Simulation summary

At the DD-RSH-CAM level, HfGeO4 [I41/a] shows a calculated widest gap near the Fermi level of 7.617 eV and a calculated gap between filled and empty levels of 7.617 eV. According to r2SCAN+rVV10, Rb2KRhCl6 [P-3m1] has a calculated widest gap near the Fermi level of 2.130 eV and a calculated gap between filled and empty levels of 2.130 eV. In the lab, undoped CuGaO2 (Pna21) shows a band gap of 1.47 eV (powder, diffuse reflectance absorption edge). According to HSEsol, Al replacing Ga in wurtzite-derived beta-CuGaO2 (12.5% Al substitution) (remark: doubtful: differences from other cells or methods may come from unequal k-meshes, smearings or other settings) has a calculated widest gap near the Fermi level of 1.168 eV and a calculated gap between filled and empty levels of 1.168 eV. According to HSE06, a substitutional Fe impurity in hexagonal-diamond Ge (1 of 48 replaced) has a calculated widest gap near the Fermi level of 0.819 eV and a calculated gap between filled and empty levels of 0.819 eV. At the HSE06 level, a neutral N monovacancy (next to 1 Ge) in Sn3GeSi2N8 [R3m] (simulation box of 28 atoms) shows a calculated widest gap near the Fermi level of 0.751 eV and a calculated gap between filled and empty levels of 0.000 eV. At the DD-r2SCANH level, Na2Mn3Cl8 [R-3m] shows a calculated widest gap near the Fermi level of 6.841 eV, a calculated gap between filled and empty levels of 6.841 eV and a largest spin moment on one atom of 4.615 μB. At the PBEsol level, CdZn7S6Se2 [Cm] shows a calculated widest gap near the Fermi level of 1.550 eV and a calculated gap between filled and empty levels of 1.550 eV. According to mBJ, Cd replacing In (site 2 of 2) in InAl2As3 [P1] (1 of 4 replaced) has a calculated widest gap near the Fermi level of 1.502 eV and a calculated gap between filled and empty levels of 0.000 eV.